PET-OMat-S (machine-learned potential) run on tetragonal PbSi14Sn (P-42m) finished: average volume per atom = 22 Å³ per atom
r²SCAN run on tetragonal BaO2SSn (P4/mmm), at 4 GPa finished: average volume per atom = 17 Å³ per atom
MACE-MPA-0 (machine-learned potential) run on wurtzite MgS (P6_3mc), Cmc21 symmetry before relaxation finished: average volume per atom = 23 Å³ per atom [experiment: MgS (Fm-3m): volume = 17.61 Å³/atom (diffraction)]
rev-vdW-DF2 run on hexagonal BNNiP (P-6m2) finished: average volume per atom = 14 Å³ per atom
r²SCAN run on TiMoCo3Al3 (R-3m) finished: average volume per atom = 13 Å³ per atom
PBE+D3(BJ) run on WReS4 (P-6m2) finished: average volume per atom = 17 Å³ per atom
CHGNet 0.3.0 (machine-learned potential) run on CaCu5-type Co5La, (0001) plane strained biaxially by +2% finished: average volume per atom = 15 Å³ per atom [experiment: unstrained Co5La (P6/mmm): volume = 14.96 Å³/atom (diffraction)]
LAK run on tetragonal CaHf2MgP4 (P4/mmm) finished: average volume per atom = 20 Å³ per atom
r²SCAN run on tetragonal GeSSnTe (P4/mmm), at 1 GPa finished: average volume per atom = 25 Å³ per atom
MACE-MPA-0 (machine-learned potential) run on rhombohedral MgO5Zn4 (R3m), (0001) plane strained biaxially by +1.5% finished: average volume per atom = 13 Å³ per atom
LDA run on tetragonal perovskite O3PbTi finished: average volume per atom = 12 Å³ per atom [experiment: volume = 12.67 Å³/atom (158 K, diffraction)]
PBE run on La2MnAl8 (P4/mmm) finished: average volume per atom = 20 Å³ per atom
MACE-MPA-0 (machine-learned potential) run on tetragonal NbO4Y (P4/nbm) finished: average volume per atom = 13 Å³ per atom [experiment: NbO4Y (C2/c): volume = 12.22 Å³/atom (diffraction)]
PBE+D3(BJ) run on monoclinic Hf2Se4Te2Zr (C2/m) finished: average volume per atom = 26 Å³ per atom
CHGNet 0.3.0+D3(BJ) (machine-learned potential) run on monoclinic As2Se3 (C2/m), uniaxial strain ε = -2% along [001] (remark: doubtful: it relaxed to a cell whose proportions differ from the given one's by over 8%) finished: average volume per atom = 23 Å³ per atom [experiment: unstrained As2Se3 (C2/m): volume = 23.13 Å³/atom (diffraction)]
PBEsol run on GdN (Fm-3m), -4.5% biaxial strain in the (001) plane finished: average volume per atom = 14 Å³ per atom [experiment: unstrained GdN (Fm-3m): volume = 15.62 Å³/atom (diffraction)]